C7H7MnN7O (Cc): calculated and measured properties

Volume: experiment: 11.00 Å³/atom (100 K, diffraction) | calculated: r²SCAN+rVV10 10.46 Å³/atom